Simulation summary

When In4Al4S3Se5 (Pm) is calculated with LDA, the hole effective mass (harmonic mean over directions) is 0.283 m_e.

When ordered AlP0.2As0.8 (R3m) is calculated with PBE, the hole effective mass (harmonic mean over directions) is 0.260 m_e, the G_VRH is 41.20 GPa, the Hill-averaged Young's modulus is 103.4 GPa, the elastic stiffness coefficient c11 is 132.6 GPa and the elastic stiffness coefficient c12 is 42.98 GPa.

We ran r2SCAN+rVV10 on In4GaP2Sb3 (Cm) (remark: doubtful: the gap is so narrow that the bands may be inverted) and found that its hole effective mass (harmonic mean over directions) is 0.058 m_e.

When Al5GaSb2As4 (P3m1) is calculated with r2SCAN+D3(BJ), the hole effective mass (harmonic mean over directions) is 0.225 m_e.

We ran PBE+D3(BJ) on CdRb2I3Cl (Immm) and found that its hole effective mass (harmonic mean over directions) is 1.371 m_e.

When HfSnCa2O6 (P4mm) is calculated with PBE (remark: doubtful), the hole effective mass (harmonic mean over directions) is 1.661 m_e.

We ran PBE on a sheet of Hf3S4Se2 (Cm) (1L nanosheet) and found that its hole effective mass (harmonic mean over directions) is 0.201 m_e.

When ordered Cs2Te0.5Se2.5 (Cm) is calculated with PW91, the hole effective mass (harmonic mean over directions) is 2.160 m_e.

When a sheet of ordered W0.5Mo0.5O3 (Pmn21) (1L nanosheet) is calculated with r2SCAN+rVV10, the hole effective mass (harmonic mean over directions) is 1.152 m_e.

We ran PBEsol on CdZn2Mg3S3Se3 (P31m) and found that its hole effective mass (harmonic mean over directions) is 0.341 m_e, its G_VRH is 19.29 GPa, its Hill-averaged Young's modulus is 52.18 GPa, its highest Γ-point phonon frequency of the simulation cell is 342.4 cm⁻¹, its alloy formation enthalpy from the P3m1 parent compounds MgCdSSe and MgZnSSe is -4.957 meV atom⁻¹ and its ν_VRH is 0.352.

We ran PBEsol on PtGeO3 (Cc) and found that its hole effective mass (harmonic mean over directions) is 1.804 m_e.

We ran LDA on NbScSrBaO6 (P4/nmm) (remark: doubtful) and found that its hole effective mass (harmonic mean over directions) is 1.505 m_e.

We ran LDA on zinc-blende aluminum monophosphide (F-43m) and found that its hole effective mass (harmonic mean over directions) is 0.337 m_e, its G_VRH is 49.37 GPa, its Hill-averaged Young's modulus is 124.9 GPa, its elastic stiffness coefficient c11 is 133.4 GPa, its elastic stiffness coefficient c12 is 66.42 GPa and its elastic stiffness coefficient c44 is 64.03 GPa.

We ran PBE+D3(BJ) on Cd4Mg2Te5S (Cm) and found that its hole effective mass (harmonic mean over directions) is 0.242 m_e.

We ran PW91 on SnGe2SiO8 (Imm2) and found that its hole effective mass (harmonic mean over directions) is 1.360 m_e.

When rhombohedral molybdenum(IV) sulfide is calculated with LDA, the hole effective mass (harmonic mean over directions) is 0.671 m_e. Measurements on MoS2 (2H, P63/mmc) find a hole mass of 0.8 m_e (in the basal plane, 20 K, ARPES).

We ran PBEsol on AgNa3O (Pm-3m) (remark: doubtful: the gap is so narrow that the bands may be inverted) and found that its hole effective mass (harmonic mean over directions) is 0.297 m_e.

We ran PBEsol on ordered MgSn0.25Ge0.25Si0.5N2 (P1) and found that its hole effective mass (harmonic mean over directions) is 1.690 m_e, its G_VRH is 84.28 GPa, its Hill-averaged Young's modulus is 214.4 GPa, its highest Γ-point phonon frequency of the simulation cell is 844.0 cm⁻¹ and its alloy formation enthalpy from the Pc parent compounds Mg2GeSiN4 and Mg2SnSiN4 is 0.717 meV atom⁻¹.

When TiHf2S6 (C2/m) is calculated with rev-vdW-DF2, the hole effective mass (harmonic mean over directions) is 0.570 m_e.

We ran optB88-vdW on a sheet of ordered W0.5Mo0.5SSe (Cm) (1L nanosheet) and found that its hole effective mass (harmonic mean over directions) is 0.542 m_e.

When Al3In2Y3N8 (Cm) is calculated with PBE, the hole effective mass (harmonic mean over directions) is 0.656 m_e.

When ordered Ga0.5Al0.5Sb (Pmc21) is calculated with r2SCAN, the hole effective mass (harmonic mean over directions) is 0.157 m_e.

When Ga2TeSSe (Cc) is calculated with PBEsol, the hole effective mass (harmonic mean over directions) is 0.310 m_e and the alloy formation enthalpy from the Cc parent compounds Ga2S2Se and Ga2Te2Se is 17.43 meV atom⁻¹.

When In2Ga4P3As3 (Cm) is calculated with PBEsol, the hole effective mass (harmonic mean over directions) is 0.121 m_e and the alloy formation enthalpy from the P3m1 parent compounds In2PAs and Ga2PAs is 3.882 meV atom⁻¹.

When ordered Mg0.5Zn0.5Se (R3m) is calculated with PBEsol+D3(BJ), the hole effective mass (harmonic mean over directions) is 0.299 m_e.

When BiSbSe3 (R3m) is calculated with r2SCAN+D3(BJ), the hole effective mass (harmonic mean over directions) is 0.240 m_e.

We ran r2SCAN on ordered Cd0.5Mg0.25Zn0.25Se0.375Te0.625 (Pm) and found that its hole effective mass (harmonic mean over directions) is 0.311 m_e and its alloy formation enthalpy from the Pm parent compounds Cd4Zn4Se3Te5 and Cd4Mg4Se3Te5 is 15.09 meV atom⁻¹.

When Al2ScInO6 (Cm) is calculated with LDA, the hole effective mass (harmonic mean over directions) is 2.086 m_e.

We ran r2SCAN on KNa2TaNb2O9 (Pm) (remark: doubtful) and found that its hole effective mass (harmonic mean over directions) is 1.568 m_e.

When AlLu3O6 (R-3) is calculated with PBEsol, the hole effective mass (harmonic mean over directions) is 1.983 m_e, the G_VRH is 76.63 GPa, the Hill-averaged Young's modulus is 200.2 GPa, the elastic stiffness coefficient c11 is 300.6 GPa, the elastic stiffness coefficient c12 is 107.3 GPa and the elastic stiffness coefficient c13 is 128.0 GPa.

When GaAlInYO6 (R3) is calculated with PBEsol, the hole effective mass (harmonic mean over directions) is 2.147 m_e, the G_VRH is 82.89 GPa, the Hill-averaged Young's modulus is 212.7 GPa, the elastic stiffness coefficient c11 is 338.3 GPa, the elastic stiffness coefficient c12 is 160.8 GPa and the elastic stiffness coefficient c13 is 88.22 GPa.

When ordered Hf0.75Zr0.25S1.25Se0.75 (Pm) is calculated with LDA, the hole effective mass (harmonic mean over directions) is 0.271 m_e.